First-principles data

* Cs2LiTlCl6 in Fm-3m: GGA-PBEsol (remark: without LO-TO splitting) top zone-centre optical mode 262 1/cm
* AuCaGaIn in C2/m, #12, P = 3 GPa: r²SCAN (remark: without LO-TO splitting) top zone-centre optical mode 217 1/cm
* RbInMo2O8 in P-3m1: HSE (remark: without LO-TO splitting) top zone-centre optical mode 1011 1/cm
* BaAu2GaGe in I-4m2, -0.75% biaxial strain in the (110) plane: GGA-PBEsol (remark: without LO-TO splitting) top zone-centre optical mode 176 1/cm
* MnNi in Cmmm, #65: MEAM (force field) (remark: without LO-TO splitting) top zone-centre optical mode 274 1/cm
* V2MoCr in Fm-3m: r²SCAN (remark: without LO-TO splitting) top zone-centre optical mode 306 1/cm
* InMg₃Ni₂Rh₂ in Fmmm, #69, (100)-plane biaxial strain: -3%: GGA-PBEsol (remark: without LO-TO splitting) top zone-centre optical mode 366 1/cm
* Pt4Cd in R-3m: PET-OMAD-S (machine-learned potential) (remark: without LO-TO splitting) top zone-centre optical mode 183 1/cm
* CaNP in P2₁/m, #11, lattice parameters set to CaAsN values: GGA-PBEsol (remark: without LO-TO splitting) top zone-centre optical mode 885 1/cm
* Al3InS6 in R3, on the lattice of Sc3InS6: GGA-PBEsol (remark: without LO-TO splitting) top zone-centre optical mode 317 1/cm
* Ta₄VW in P4/mmm, #123: GGA-PBEsol (remark: without LO-TO splitting) top zone-centre optical mode 218 1/cm
* CdO in Fm-3m, -2.4% uniaxial strain along [001]: AM05 (remark: without LO-TO splitting) top zone-centre optical mode 319 1/cm [measured: unstrained CdO (rocksalt, Fm-3m): highest zone-centre phonon 262 cm⁻¹ (infrared measurements)]
* CoIrNbRu in Pmmm, #47, (001)-plane biaxial strain: -1.6%: MACE-MPA-0 (machine-learned potential) (remark: without LO-TO splitting) top zone-centre optical mode 210 1/cm
* CNb₂ in P3̄m1, #164: GGA-PBEsol (remark: without LO-TO splitting) top zone-centre optical mode 635 1/cm
* ordered In₀.₅Ga₀.₅Sb in R3m, #160: GGA-PBEsol (remark: without LO-TO splitting) top zone-centre optical mode 210 1/cm
* AlBaGaSe₄ in Ama2, #40, uniaxial [001] strain of -3%: GGA-PBEsol (remark: without LO-TO splitting) top zone-centre optical mode 393 1/cm
* Cu2AlBSe4 in I-4, +3% uniaxial strain along [001], other dimensions held: HSEsol (remark: without LO-TO splitting) top zone-centre optical mode 562 1/cm
* Pt₆TiW in P6̄m2, #187: HSE (remark: without LO-TO splitting) top zone-centre optical mode 205 1/cm
* ordered CdS₀.₅Te₀.₅ in R3m, #160: Stillinger-Weber (force field) (remark: without LO-TO splitting) top zone-centre optical mode 353 1/cm
* ordered In₀.₂Ga₀.₂Al₀.₆Sb in R3m, #160: PET-MAD-S 1.6 (machine-learned potential) (remark: without LO-TO splitting) top zone-centre optical mode 319 1/cm
* In5Ga2N7 in R3m: r²SCAN (remark: without LO-TO splitting) top zone-centre optical mode 684 1/cm
* antifluorite CMg₂, (001)-plane biaxial strain: -1.5%: GGA-PBEsol (remark: without LO-TO splitting) top zone-centre optical mode 429 1/cm
* CoTa₂ in I4/mcm, #140, (001)-plane biaxial strain: -2%: EAM (force field) (remark: without LO-TO splitting) top zone-centre optical mode 291 1/cm
* Hf3Sb in Pm-3n, on the lattice of Ti3Sb: HSE (remark: without LO-TO splitting) top zone-centre optical mode 228 1/cm
* CCs₄N₄Si in C2/m, #12: PET-MAD-S 1.6 (machine-learned potential) (remark: without LO-TO splitting) top zone-centre optical mode 1923 1/cm
* ordered YGa₀.₅Al₀.₅ in P4/mmm, #123: HSE12s (remark: without LO-TO splitting) top zone-centre optical mode 230 1/cm
* Co₂ScSn in Fm3̄m, #225: MACE-MPA-0 (machine-learned potential) (remark: without LO-TO splitting) top zone-centre optical mode 238 1/cm
* CaGe₄O₉ in C2, #5, +1% biaxial strain in (010), no Poisson relaxation: r²SCAN (remark: without LO-TO splitting) top zone-centre optical mode 888 1/cm
* Ag₂CoCuN₂Sr₄ in I4/mmm, #139: HISS (remark: without LO-TO splitting) top zone-centre optical mode 668 1/cm
* AuSbSr in P6̄m2, #187, uniaxial [112̄0] strain of +0.8%: MACE-MPA-0 (machine-learned potential) (remark: without LO-TO splitting) top zone-centre optical mode 142 1/cm
* Sr2AlNbO6 in I4/m: r²SCAN (remark: doubtful; without LO-TO splitting) top zone-centre optical mode 849 1/cm
* Br₆HfNa₂ in C2/m, #12: GGA-PBEsol (remark: without LO-TO splitting) top zone-centre optical mode 198 1/cm